Crystal; Symmetry; Case; experimental value; Functional; Remark; me* [m_e]
GeSi11; #156; -; -; PBEsol; doubtful: the gap is so narrow that the bands may be inverted; 0.28
NaBiZrTiO6; #8; -; -; r2SCAN; doubtful; 2.68
rhombohedral barium titanate; #160; -; BaTiO3 (P4mm): electron mass 6.5 m_e (n-type); PBE; -; 1.05
Mg2TiSiO6; #146; -3% strain applied along the [1-100] axis; -; RPBE; -; 2.15
ordered Ga0.5Al1.5O3; #146; -; -; PBE; -; 0.37
zinc-blende aluminum phosphide; -; -; -; r2SCAN; -; 0.32
ordered Ge0.125Si0.875C; #6; -; -; TPSS; doubtful; 0.31
Cu2AlGaO4; #164; (0001) plane strained biaxially by -2%; -; PBE; -; 0.53
ZnCdSn2O6; Cm; -0.75% uniaxial strain along [001]; -; PBE; -; 0.21
alpha-lead(II) oxide; -; -; -; optB88-vdW; -; 0.33
TiSi2O6; #21; (100) plane strained biaxially by -0.75%; -; PBEsol; doubtful; 2.63
Ba2AlTaO6 (barium aluminum tantalate); #123; -; -; PBEsol; doubtful; 0.40
Zr3SiO8; #10; -; -; r2SCAN; -; 0.73
cubic barium stannate; #221; -1% strain applied along the [001] axis; BaSnO3 (cubic perovskite, Pm-3m): electron mass 0.19 m_e (doped, film, 300 K, FTIR free carrier absorption with Hall carrier concentration); PBEsol; -; 0.16
ordered GaSe0.25S0.75; -; sheet; -; PBEsol; -; 0.20
CuAu-ordered GaAlAs2; P-4m2; -; -; PBE+D3; -; 0.07